stishovite (silicon dioxide) in P4_2/mnm by HSEsol → calculated widest gap near the Fermi level 7.081 eV, calculated gap between filled and empty levels 7.081 eV; vs expt.: optical gap 8.75 eV (single crystal, 290 K, optical absorption threshold)
ordered PbSe0.125S0.875, sheet by PBEsol → electron affinity 2.95 eV
aluminum arsenide (AlAs), (1 1 0)-oriented surface, 12.2-Å-thick slab by HSE06+D3(BJ) → ionization energy 5.81 eV; vs expt.: AlAs (F-43m): ionisation energy 6 eV
monoclinic PdSe2O5 in C2/c by rVV10 → volume 14.8 Å³ per atom; vs expt.: volume 14.49 Å³/atom (193 K, diffraction)
rhombohedral GeSi13 in R3m by SevenNet-0 (machine-learned potential) → shear modulus (Hill average) 47.23 GPa, Young's modulus (Hill average) 121.2 GPa, elastic constant C11 160.3 GPa, elastic constant C12 62.27 GPa, elastic constant C13 57.28 GPa, elastic constant C33 161.8 GPa
ilmenite-type lithium tantalate in R-3, neutral Li interstitial (Li_i), pure-element reservoirs, 40-atom supercell by PBE → formation energy 0.12 eV
lautite (CuAsS), (1 0 0)-oriented surface, 22.3-Å-thick slab by LDA → surface energy 0.62 J/m²
W3Se5S, sheet by r2SCAN (remark: doubtful) → electron affinity 3.82 eV
EuAl2Si2 in P-3m1, (11-20) surface, 8.4 Å film by PBE → largest spin moment on one atom 6.610 μB
gallium antimonide (GaSb), (11-20) film, thickness ~8 Å, P replacing the outermost Sb atoms by LDA → electron affinity 4.26 eV
potassium fluoride (KF), (001) film, thickness ~14 Å, Ag replacing the outermost K atoms by LDA → electron affinity 5.06 eV
(0 0 1)-oriented orthorhombic Mn2CoO3 surface in Immm, 17.8-Å-thick slab by PBEsol → mean distance to the nearest neighbour 2.092 Å, distance between the film's outermost nuclei 16.30 Å, shortest distance between two atoms 2.014 Å
Si3CGe2 in P3m1, neutral C vacancy (4-fold site), 36-atom cell, from the pure elements by AM05 (remark: doubtful: it includes the strain energy of another functional's geometry) → formation energy -2.09 eV
(10-10)-oriented wurtzite silicon carbide surface, d_slab = 16.0 Å, hydrogen termination by PBEsol → electron affinity 2.54 eV
CdI2-type hafnium disulphide by PBE+D3(BJ) → calculated band gap 0.86 eV; vs expt.: band gap 2.0 eV (indirect)
(11-20)-oriented trigonal InGaAlP3 surface in P3m1, 6.0-Å-thick slab by HSE06@PBE → calculated band gap 1.30 eV